Computed values

SCAN gives a sheet of MoSe2 an ionization potential of 5.55 eV.
PBE+U gives Rb2CoGe2O6 (space group #20) a largest spin moment on one atom of 2.690 μB.
TPSS predicts that PbBi (space group #12) has a density of states within about 0.2 eV of the Fermi level of 0.542 states/eV per atom.
PBE+D3(BJ) predicts that rhombohedral elemental bismuth has a volume of 34.5 Å³ per atom. Experimentally, it has a volume of 35.39 Å³/atom (diffraction).
DFT-PBE predicts that K2PdC2 (space group #164) (+2.4% uniaxial strain along [0001], other dimensions held) has an energy relative to the unstrained cell of 8.905 meV/atom and a uniaxial stress, positive in tension of 5.127 GPa.
rVV10 gives SnPbSeTe (space group R3m) a density of 6.891 g/cm³, a mean distance to the nearest neighbour of 3.130 Å, a lattice constant a of 4.494 Å and a mean distance from the Pb site to its 6 nearest neighbours of 3.209 Å.
PBE+D3(BJ) predicts that ordered WS1.2Se0.8 (space group #8) (-0.8% biaxial strain in the (001) plane) (remark: doubtful) has a mean electron mass of 0.51 electron masses.
DFT-r2SCAN predicts that ordered Al0.25In0.75N (space group #8) (-2.25% biaxial strain in the (010) plane) has a volume of 13.9 Å³ per atom.